## In3NP2 [P3m1]
rSCAN results
volume: 22 Å³/atom

## orthorhombic Ta₂NbAl₉ [Fmmm]
GGA-PBEsol results
volume: 16 Å³/atom

## monoclinic Lu₂Si₂O₇ [C2/m]
PET-OMat-S (machine-learned potential) results
volume: 13 Å³/atom
lab value: volume 12.51 Å³/atom (293 K, diffraction)

## zinc blende AlSb, under biaxial strain of +2% in the (001) plane
GGA-PBE results
volume: 31 Å³/atom
lab value: unstrained AlSb (F-43m): volume 28.86 Å³/atom (diffraction)

## rhombohedral ordered CoGe₀.₂₅Si₀.₇₅ [R3], uniaxially strained by -2% along [11̄00]
MACE-MPA-0 (machine-learned potential) results
volume: 11 Å³/atom

## HTiS2 [Cmcm]
PET-OMat-S (machine-learned potential) results
volume: 15 Å³/atom

## monoclinic Ag₅In₄Sn [Cm]
r²SCAN results
volume: 22 Å³/atom

## hexagonal MoP [P6̄m2], under biaxial strain of +2.4% in the (0001) plane
GGA-PBEsol results
volume: 15 Å³/atom
lab value: unstrained MoP (P-6m2): volume 14.35 Å³/atom (diffraction)

## wurtzite ZnS [P63mc]
GGA-PBEsol results
volume: 19 Å³/atom
lab value: volume 19.81 Å³/atom (diffraction)

## rhombohedral ZnNiC₂O₆ [R3̄]
GGA-PBE results
volume: 10 Å³/atom

## monoclinic GeSi₂O₆ [C2], uniaxially strained by +1% along [100]
PET-OMat-S (machine-learned potential) results
volume: 14 Å³/atom

## orthorhombic MgPb₂S₂Se [Imm2], under biaxial strain of +1.5% in the (100) plane
MACE-MPA-0 (machine-learned potential) results
volume: 26 Å³/atom

## cubic Ti₃Pt [Pm3̄n]
r²SCAN results
volume: 16 Å³/atom
lab value: volume 15.91 Å³/atom (diffraction)

## tetragonal Bi₂RuAlO₆ [P4/mmm]
MACE-MPA-0 (machine-learned potential) results
volume: 12 Å³/atom

## B2 CuPd [Pm3̄m], under biaxial strain of -1% in the (001) plane
GGA-PBEsol results
volume: 13 Å³/atom
lab value: unstrained CuPd (Pm-3m): volume 13.34 Å³/atom (diffraction)

## rhombohedral ordered Ge₀.₂₅Si₀.₇₅ [R3m]
GGA-PBE results
volume: 21 Å³/atom

## HfNiSi [F-43m], +1.5% biaxial strain in the (001) plane
GGA-PBEsol results
volume: 16 Å³/atom

## monoclinic MnVO₄ [P2₁/c]
MACE-MPA-0 (machine-learned potential) results
volume: 11 Å³/atom

## Pb2SnS2Se [Imm2]
GGA-PBEsol results
volume: 26 Å³/atom

## FeB-type YNi
GGA-PBEsol results
volume: 19 Å³/atom
lab value: volume 20.34 Å³/atom (diffraction)

## rhombohedral SnBeSe₂ [R3̄m]
GGA-PBEsol results
volume: 20 Å³/atom

## rhombohedral CoNiTi₂O₆ [R3]
GGA-PBE results
volume: 10 Å³/atom

## luzonite Ga₀.₇₅Al₀.₂₅As [P4̄3m], under biaxial strain of -1.2% in the (001) plane
RPBE+D4 results
volume: 22 Å³/atom

## cadmium dolomite (Mg₀.₅Cd₀.₅CO₃), under biaxial strain of -1% in the (0001) plane
PET-MAD-S 1.6 (machine-learned potential) results
volume: 10 Å³/atom
lab value: unstrained Mg0.5Cd0.5CO3 (R-3): volume 10.30 Å³/atom (diffraction)